First-principles data

1. ordered Mg0.5Cd0.5SnO3 in No. 146, temperature: 300, bands: hse06, carriers: electrons, doping: 19: AMSET (r²SCAN's bands fitted to HSE06's, with spin-orbit coupling) AMSET thermopower at n = 10¹⁹ cm⁻³ and T = 300 K -121 μV/K, n-type PF_max at 300 K calculated with AMSET 3.5 μW/(cm K²), (S²σ)_max along the best-performing axis (n-type, T = 300 K, AMSET) 3.7 μW/(cm K²), ratio of the maximum n-type power factor along the best axis to the worst-axis power factor at the same carrier concentration (AMSET, 300 K) 1.1, zT_max (n-type, 300 K, assumed κ_lat) 0.09
2. Ag2BeSiSe4 in No. 82, gap: HSE06, wavelength: 248, period: 100, width: 30, height: 150: r²SCAN with the gap of HSE06, with independent particles 248 nm refractive index (RI) of the film 3.00, imaginary part of the film's refractive index at 248 nm 1.45
3. Be6SiO8 in No. 111, temperature: 300, mass of: Si, mass: 72.6: Boltzmann equation in r²SCAN, with Si's mass set to 72.6 Tr(κph)/3 at T = 300 K from the phonon Boltzmann equation at the r2SCAN level, with one atomic species assigned a different mass 78.89 W m⁻¹ K⁻¹, lattice thermal conductivity along the most conductive direction at 300 K (BTE, r2SCAN, atomic mass of one element changed) 81.99 W m⁻¹ K⁻¹, lattice thermal conductivity along the least conductive direction at 300 K (BTE, r2SCAN, one element's atomic mass modified) 72.69 W m⁻¹ K⁻¹, lattice thermal conductivity anisotropy κ_max/κ_min at 300 K with one element's mass changed (BTE, r2SCAN) 1.13, direction-averaged κL at 300 K without isotope scattering (r2SCAN phonon BTE, modified atomic mass for one element) 81.02 W m⁻¹ K⁻¹, r²SCAN BTE mode-averaged phonon linewidth normalized by frequency at 300 K with mass substitution on one element 0.27 %
4. zinc-blende BePo: r2SCAN volume 25.3 Å3/atom
5. Sc15Sb17S48 in No. 1, (001) surface plane: r2SCAN (remark: may be polar) surface energy per unit area 0.40 J m-2
6. Ag2Bi4WO10 in No. 7, (210) surface plane: r²SCAN+rVV10 surface energy per unit area 0.83 J m-2
7. Cs3NiO3 in No. 14, temperature: 300: r²SCAN+U (remark: without scattering by spins) largest eigenvalue of κ_lat (r2SCAN+U, phonon BTE, T = 300 K) 0.59 W m⁻¹ K⁻¹, r2SCAN+U BTE mean phonon thermal conductivity at 300 K neglecting phonon-isotope scattering 0.50 W m⁻¹ K⁻¹, κph,a (300 K, r2SCAN+U BTE) 0.51 W m⁻¹ K⁻¹, b-axis κL at 300 K from the phonon BTE with r2SCAN+U 0.46 W m⁻¹ K⁻¹, κL along c at 300 K (r2SCAN+U, phonon BTE) 0.47 W m⁻¹ K⁻¹
8. NaAgZn4Sc2O8 in R-3m: r2SCAN shear modulus G 47 GPa, modulus of elasticity in tension 126 GPa
9. K7Cu5Si5H10 in No. 150: HSE06 ΔHf 0.04 eV/atom
10. purple gold (AuAl2): r2SCAN volume 18.1 Å3/atom [lab value: volume 18.00 Å³/atom (diffraction)]
11. Lu2Sc3O7 in C2/m: r2SCAN width of the transparency window above the lowest plasmon 3.73 eV, hyperbolic bandwidth 0.73 eV, C* value in CIELAB colour space 17, L* 37, red–green coordinate a* 15, CIE 1976 colour parameter b* 8
12. TiGe2O6 in No. 15: r2SCAN lattice thermal conductivity κa at 300 K from r2SCAN BTE calculations 2.65 W m⁻¹ K⁻¹, κL along b at 300 K (r2SCAN, phonon BTE) 2.73 W m⁻¹ K⁻¹, κph ∥ c (300 K, BTE, r2SCAN) 4.85 W m⁻¹ K⁻¹, κ-weighted median phonon MFP (r2SCAN, BTE, 300 K) 6.5 nm, direction-averaged phonon thermal conductivity of the isotopically pure crystal at 300 K from the Boltzmann transport equation with r2SCAN 3.38 W m⁻¹ K⁻¹, 4-phonon to total scattering rate ratio for heat-carrying modes (phonon BTE, r2SCAN, 300 K) 29.5 %